Calculated properties

When a monoclinic Rb2TeSe4(110) slab (C2/m) is calculated with r2SCAN+rVV10, the surface energy is 0.26 J/m².
When rhombohedral Zr2ScN2 (R-3m) is calculated with r²SCAN, the mean atomic volume is 14.3 Å³ per atom.
We ran r²SCAN on monoclinic W2YTlO8 (C2/c) and found that its mean atomic volume is 13.3 Å³ per atom.
We ran r²SCAN on MgHfN2 (I41/amd) and found that its modulus of elasticity in shear is 158 GPa and its modulus of elasticity is 377 GPa.
When CuAu-ordered CuInTe2 (P-4m2) is calculated with HSE, the theoretical direct band gap is 0.85 eV, the theoretical Eg^SOC is 0.61 eV, the ρ is 5.89 g cm⁻³ and the E_compound − E_competing phases is -63 meV/atom. Measurements on CuInTe2 (I-42d) find a band gap of 0.95 eV. Measurements on CuInTe2 (chalcopyrite, I-42d) find a band gap of 1.01 eV and a density of 6.1 g/cm³.
We ran r²SCAN on a neutral oxygen vacancy defect in monoclinic ordered Hg0.5Cd0.5O (C2/m) (O-rich) and found that its ΔEf is 1.82 eV.
When orthorhombic TaZn2N3 (Cmc21) is calculated with derived from HSE06+D3, and from the study of doping limits (r2SCAN, against HSE06's band edges), the energy span from the hole-doping limit to the electron-doping limit is 2.02 eV.
We ran r2SCAN+rVV10 on tetragonal AlIn10ZnHf4 (P4mm) and found that its magnetization M is 0.00 μ_B/atom.